PBE0@PBE predicts that TaBiSr<sub>2</sub>O<sub>6</sub> (I4/m, tetragonal) has a theoretical minimum direct band gap of 4.406 eV. DFT (PBE) predicts that LaTaO4 (P-4m2) (at 4.5 GPa) has a theoretical minimum direct band gap of 2.680 eV. HSE06 hybrid DFT predicts that BaLiAs (P-6m2, hexagonal) (-2.4% biaxial strain in the (0001) plane) has a theoretical minimum direct band gap of 1.206 eV. RPBE gives CdPbS<sub>2</sub> (R3m, rhombohedral) a theoretical minimum direct band gap of 2.039 eV. rSCAN predicts that a sheet of SnSSe has a theoretical minimum direct band gap of 1.748 eV. HSE06@PBE gives Cd<sub>4</sub>Pb<sub>4</sub>S<sub>7</sub>Se (Cm, monoclinic) a theoretical minimum direct band gap of 2.246 eV. HSE06@PBE gives rhombohedral perovskite NbKO<sub>3</sub> (+1% uniaxial strain along [11-20]) a theoretical minimum direct band gap of 4.798 eV. HSE06 hybrid DFT predicts that Y7AlN8 (Cm) has a theoretical minimum direct band gap of 2.430 eV. r²SCAN+rVV10 predicts that ordered Hf<sub>0.5</sub>Zr<sub>0.5</sub>O<sub>2</sub> (P-3m1, trigonal) (+6.75% shear strain between [1-100] and [11-20]) has a theoretical minimum direct band gap of 4.628 eV. HSE06 hybrid DFT gives β-MoSi<sub>2</sub> (P6<sub>4</sub>22, hexagonal) a theoretical minimum direct band gap of 1.104 eV. As measured, ZnCa2N2 (I4/mmm) has a smallest direct gap of 1.9 eV (crystalline ZnCa2N2, powder). GW (G₀W₀@PBEsol) gives ZnCa<sub>2</sub>N<sub>2</sub> (I4/mmm, tetragonal) a theoretical minimum direct band gap of 1.922 eV. Experiment gives Sc2O3 (cubic, Ia-3) a band gap of 6.0 eV. HSE06 hybrid DFT gives Sc<sub>2</sub>O<sub>3</sub> (R-3c, rhombohedral) a theoretical minimum direct band gap of 6.115 eV. Measurements on SnCdO3 (Pnma) find a band gap of 3.0 eV (powder). PBE+D3 predicts that perovskite SnCdO<sub>3</sub> has a theoretical minimum direct band gap of 0.555 eV. DFT (PBE) predicts that CdMg2O3 (I-4m2) has a theoretical minimum direct band gap of 1.501 eV. vdW-DF-cx predicts that ordered GaTe<sub>0.25</sub>Se<sub>0.75</sub> (P3m1, trigonal) has a theoretical minimum direct band gap of 0.479 eV. r2SCAN meta-GGA gives TiNF (F-43m, cubic) a theoretical minimum direct band gap of 2.612 eV. When unstrained LaCuOS (P4/nmm) is measured, the band gap is 3.1 eV. PW91 gives LaCuOS (P4/nmm) (+1% biaxial strain in the (110) plane) a theoretical minimum direct band gap of 1.776 eV. GW (G₀W₀@PBE) gives ScYSi<sub>2</sub>O<sub>7</sub> (C2, monoclinic) (+3.6% biaxial strain in the (001) plane) a theoretical minimum direct band gap of 7.175 eV. HSE06@PBE gives Sn<sub>3</sub>Zr<sub>3</sub>N<sub>8</sub> (R-3m, rhombohedral) a theoretical minimum direct band gap of 2.820 eV. PBE0@PBE predicts that thortveitite-type Mg<sub>2</sub>As<sub>2</sub>O<sub>7</sub> has a theoretical minimum direct band gap of 5.630 eV. Experiment gives MgTe (F-43m) a band gap of 3.5 eV (quoted in the Experimental column of Table 1). HSE06@PBE predicts that NiAs-type MgTe (P63/mmc) has a theoretical minimum direct band gap of 2.826 eV. r2SCAN meta-GGA gives SnWO5 (Amm2) (+2% biaxial strain in the (010) plane) a theoretical minimum direct band gap of 0.608 eV. DFT (PBEsol) gives Sn<sub>2</sub>GeSiO<sub>8</sub> (Cmmm, orthorhombic) (+1.5% uniaxial strain along [010], other dimensions held) a theoretical minimum direct band gap of 1.279 eV. DFT (PBEsol) predicts that NiPtHf<sub>2</sub>Ge<sub>2</sub> (P-4m2, tetragonal) (+1% biaxial strain in the (001) plane) has a theoretical minimum direct band gap of 0.677 eV. PBEsol0 gives TiZr<sub>2</sub>HfO<sub>8</sub> (C222, orthorhombic) (-0.8% uniaxial strain along [001]) a theoretical minimum direct band gap of 5.340 eV. HSE06+D3(BJ)-ATM predicts that AlInY<sub>6</sub>N<sub>8</sub> (C2/m, monoclinic) (+0.75% uniaxial strain along [100]) has a theoretical minimum direct band gap of 1.774 eV. optB88-vdW predicts that CaLi<sub>2</sub>SiO<sub>4</sub> (P3<sub>1</sub>21, trigonal) (-1.2% uniaxial strain along [0001]) has a theoretical minimum direct band gap of 5.268 eV. DFT (PBE) gives cubic double perovskite WCdSr<sub>2</sub>O<sub>6</sub> (at 2 GPa) a theoretical minimum direct band gap of 3.174 eV. HSEsol gives BaCaTi2O6 (P4/mmm) a theoretical minimum direct band gap of 3.530 eV. SCAN predicts that Sc3YAl2N6 (Cm) has a theoretical minimum direct band gap of 3.053 eV. HSE06@PBE gives GaAl2N2P (P21) a theoretical minimum direct band gap of 3.604 eV. HSE06@PBE gives LiNaP<sub>2</sub>F<sub>12</sub> (R-3m, rhombohedral) (on the lattice of NaLiSb2F12) a theoretical minimum direct band gap of 8.899 eV.